First-principles data

Q: What does r²SCAN give for fluorite-type strontium fluoride?
A: The theoretical Eg (direct) is 7.70 eV.

Q: What does BLYP give for LaB6 [Pm-3m]?
A: The a-axis lattice constant is 4.187 Å.
In the lab, it shows a = 4.153 Å (cubic, CsCl type).

Q: What does rVV10 give for L12 Rh3Ti?
A: The V/N is 15 A^3/atom.
In the lab, it shows a volume of 13.96 Å³/atom (diffraction).

Q: What does PBE+U give for cubanite (Fe2CuS3) [Pnma]?
A: The V/N is 20 A^3/atom.
Experimentally, it has a volume of 18.65 Å³/atom (diffraction).

Task: estimate the r2SCAN+rVV10 result for Gd3Ga5O12 (gadolinium gallium garnet) [Ia-3d].
Answer: m_spin(Gd) 6.88 μ_B

Q: What does PBE0 give for A15 trivanadium silicide?
A: The a-axis lattice constant is 4.661 Å.
Measurements on it find a = 4.719 Å (cubic, single crystal, 80 K, plastically deformed under 10%, 24.9 at% Si, Kossel X-ray diffraction).

Task: estimate the HSE06+D3 result for scheelite-type lead tungstate (remark: D3 may have made this false).
Answer: elastic stiffness constant C33 96.8 GPa, elastic stiffness constant C44 26.9 GPa and elastic stiffness constant C66 43.3 GPa

Task: estimate the r2SCAN+D4 result for strontium hexaferrite (SrFe12O19).
Answer: m_spin(Fe) 3.82 μ_B and m_spin(O) 0.42 μ_B

Task: estimate the vdW-DF3-opt2 result for Rh3Th7 [P63mc].
Answer: a-axis lattice constant 9.967 Å and length of lattice vector c 6.242 Å
In experiments on it, a = 10.031, c = 6.287 Å (D102).

Task: estimate the an optimally tuned hybrid result for Ba2SmInSe5 [Cmc21] (on the r2SCAN+rVV10 structure) (remark: 4f levels left out).
Answer: theoretical Eg (direct) 2.54 eV

Q: What does rev-vdW-DF2 give for α-cadmium arsenide [I41/acd]?
A: The ΔEf is -0.1 eV/atom.
In the lab, Cd3As2 (I41/acd) shows a formation enthalpy of -38.1 kJ/mol (tetragonal, 298 K).

Q: What does r2SCAN+rVV10 give for Mn3Si (trimanganese silicide) [Fm-3m]?
A: The net magnetic moment μ is 0.2 μB per atom.